Calculated properties

## Fe5Pt5Pd2 (C2/m), (100) surface, 12.1 Å film
MS1 results
density of states within about 0.2 eV of the Fermi level: 0.690 states/eV per atom
spin polarisation near the Fermi level: -34.07 %
largest spin moment on one atom: 3.310 μB

## TaRu3, (0001)-oriented film, about 9 Å thick
BLYP results
density of states within about 0.2 eV of the Fermi level: 0.897 states/eV per atom

## NbIr8 (#139), (110) surface plane, 17.4 Å film
LDA results
density of states within about 0.2 eV of the Fermi level: 1.026 states/eV per atom

## Au4In2SnSb (#139), (100) surface plane, 8.4 Å film
HSE06 results
remark: doubtful
density of states within about 0.2 eV of the Fermi level: 0.335 states/eV per atom

## MgY2Se3 (#139), (100) surface plane, 7.9 Å film
r2SCAN+SOC results
density of states within about 0.2 eV of the Fermi level: 0.453 states/eV per atom

## V4CrMn (#123), (110) surface plane, 8.1 Å film
HSE06 results
density of states within about 0.2 eV of the Fermi level: 0.690 states/eV per atom

## Mn3Sb2 (R-3m), (10-11) surface, 9.0 Å film
r²SCAN results
density of states within about 0.2 eV of the Fermi level: 0.442 states/eV per atom
spin polarisation near the Fermi level: -14.12 %
largest spin moment on one atom: 4.188 μB

## Mg3Pd4Al2 (#164), (10-10) surface plane, 11.3 Å film
rev-vdW-DF2 results
density of states within about 0.2 eV of the Fermi level: 0.376 states/eV per atom

## Mg2In7 (#162), (10-11) surface plane, 8.4 Å film
LDA results
remark: doubtful
density of states within about 0.2 eV of the Fermi level: 0.433 states/eV per atom

## TiCoGeSi (#31), (100) surface plane, 7.6 Å film
GGA-PBEsol results
density of states within about 0.2 eV of the Fermi level: 0.777 states/eV per atom

## Bi2InSbTe6 (#44), (010) surface plane, 12.7 Å film
GGA-PBEsol results
density of states within about 0.2 eV of the Fermi level: 0.515 states/eV per atom

## TaPd2 (#139)
HSEsol results
density of states within about 0.2 eV of the Fermi level: 0.320 states/eV per atom
mean Fermi velocity: 5.948 10⁵ m/s

## Sr2Ga2Ge (#12), (010) surface plane, 6.3 Å film
GGA-PBEsol results
density of states within about 0.2 eV of the Fermi level: 0.552 states/eV per atom

## YIrZn (#63), (100) surface plane, 6.2 Å film
GGA-PBEsol results
density of states within about 0.2 eV of the Fermi level: 0.455 states/eV per atom

## La3GaO (#123)
r²SCAN results
density of states within about 0.2 eV of the Fermi level: 0.886 states/eV per atom

## ScNiSn (#216), (110) surface plane, 8.6 Å film
vdW-DF-cx results
density of states within about 0.2 eV of the Fermi level: 0.734 states/eV per atom

## Sc3Pd2Zn (#123), (110) surface plane, 4.7 Å film
HSEsol results
remark: doubtful
density of states within about 0.2 eV of the Fermi level: 0.549 states/eV per atom

## IrNiO4, (010)-oriented film, about 12 Å thick ({110} on the underlying tetragonal axes)
HSE06 results
density of states within about 0.2 eV of the Fermi level: 0.143 states/eV per atom
spin polarisation near the Fermi level: 44.32 %
largest spin moment on one atom: 1.456 μB

## V5Mn6Si (#65), (010) surface plane, 6.0 Å film
GGA-PBEsol results
remark: doubtful
density of states within about 0.2 eV of the Fermi level: 1.166 states/eV per atom
spin polarisation near the Fermi level: -30.78 %
largest spin moment on one atom: 1.557 μB

## tetragonal CeC2 (I4/mmm), (110) surface, 13.1 Å film
MS1 results
remark: doubtful: the average over energy may be far from the value at the Fermi level itself, and can even change the other way
density of states within about 0.2 eV of the Fermi level: 1.537 states/eV per atom

## Au4ZnGe (#70), (010) surface plane, 6.7 Å film
r²SCAN results
density of states within about 0.2 eV of the Fermi level: 0.435 states/eV per atom

## Sc4Ir2Si (#166)
vdW-DF-cx results
density of states within about 0.2 eV of the Fermi level: 0.485 states/eV per atom

## RbCo2Se2 (#139), (101) surface plane, 11.0 Å film
r²SCAN results
density of states within about 0.2 eV of the Fermi level: 0.452 states/eV per atom
spin polarisation near the Fermi level: 15.11 %
largest spin moment on one atom: 1.913 μB

## NbPt2 (Immm)
r²SCAN results
density of states within about 0.2 eV of the Fermi level: 0.528 states/eV per atom
mean Fermi velocity: 6.404 10⁵ m/s

## Ag5Se2S (#44), (100) surface plane, 4.4 Å film
r²SCAN results
remark: doubtful
density of states within about 0.2 eV of the Fermi level: 0.318 states/eV per atom

## ZrAg4, (001)-oriented film, about 14 Å thick ({110} on the underlying cubic axes), with Au for the outermost Ag
GGA-PBEsol results
density of states within about 0.2 eV of the Fermi level: 0.455 states/eV per atom

## ordered Zr0.5Ti0.5Pd, (110)-oriented film, about 13 Å thick (on the ordered crystal's own axes), with Pt for the outermost Pd
HSE06 results
density of states within about 0.2 eV of the Fermi level: 0.674 states/eV per atom

## DyRuAsO (P4/nmm)
PBEsol+SOC results
density of states within about 0.2 eV of the Fermi level: 1.855 states/eV per atom
largest spin moment on one atom: 4.643 μB
largest orbital moment on one atom, in size: 2.878 μB
measured: DyRuAsO (Pmmn): ordered moment 7.6 μB (polycrystal, for Dy, 1.5 K, neutron powder diffraction)

## SrNiCu2 (#166)
HSE06 results
density of states within about 0.2 eV of the Fermi level: 0.366 states/eV per atom
mean Fermi velocity: 6.755 10⁵ m/s

## Heusler HfPd2Sn, (110) surface plane, 4.6 Å film
optB88-vdW results
density of states within about 0.2 eV of the Fermi level: 0.719 states/eV per atom

## CoNiCuAl3 (#99)
LDA results
density of states within about 0.2 eV of the Fermi level: 0.388 states/eV per atom
spin polarisation near the Fermi level: 5.64 %
largest spin moment on one atom: 0.253 μB

## ordered Mg0.2Zn0.8Zr (#123), (101) surface plane, 6.5 Å film
r2SCAN+SOC results
density of states within about 0.2 eV of the Fermi level: 0.896 states/eV per atom